First-principles data

Formula, Space group, Case, Theory, V/N [Å³ per atom], measured
TiV2Mo, Immm, -, GGA-PBEsol, 14.3, -
AmI₃, #176, -, r²SCAN, 39.6, -
AuSn₄Sb, #166, -, GGA-PBEsol, 27.3, -
ordered Mg₀.₅Cd₀.₅At₂, #17, 2:2 superlattice, HSE, 48.6, -
Ag4SiGeS2Te4, Cm, 1 + 1 superlattice, r²SCAN, 27.4, -
ordered ScTa₀.₅Nb₀.₅N₂, #160, 2:2 superlattice, r²SCAN, 10.9, -
Ti₂Co₃Ir₃, #166, 2:2 superlattice, r²SCAN, 13.4, -
ordered LiLuPdSi₀.₅Ge₀.₅, #160, 1:1 superlattice, r²SCAN, 16.1, -
TiMoS₂TeSe, #156, 1:1 superlattice, DFT-LDA, 19.8, -
Co₃Ni, #123, -, MACE-MPA-0 (machine-learned potential), 10.9, -
NbTiMoCo, #99, -, GGA-PBEsol, 14.6, -
Pd₃CuIn, #15, -, HSE, 15.4, -
VCoSi2, P4/nmm, -, HSE, 12.0, -
Pb₃SeSI₂, #8, 1:1 superlattice, PET-MAD-S 1.6 (machine-learned potential), 36.8, -
BaZnO₂, #166, -, PBEsol+D3(BJ), 20.8, BaZnO2 (P3121): volume 16.84 Å³/atom (diffraction)
MnSnNi6, P4/mmm, 2 + 2 superlattice, r2SCAN+rVV10, 11.8, -
Ti₆NiPt, #210, 2:2 superlattice, PET-OMat-S (machine-learned potential), 15.5, -
Rh2Ag, P-3m1, -, rMS-RPBEl, 14.8, -
LaAuCuGaSn, #28, 2:2 superlattice, PET-OMat-S (machine-learned potential), 21.5, -
Mn₂Mo₂Fe, #85, 2:2 superlattice, GGA-PBEsol, 12.7, -
cubic KTaO₃, -, -, PET-OMAD-S (machine-learned potential), 12.7, "volume 12.69 Å³/atom (298 K, diffraction)"
MgY₃C, #221, -, MACE-MPA-0 (machine-learned potential), 24.5, -
BaCaPb, #62, -, PET-OMAD-S (machine-learned potential), 37.5, -
C54 TiSi₂, -, -, HSE, 13.9, volume 14.14 Å³/atom (diffraction)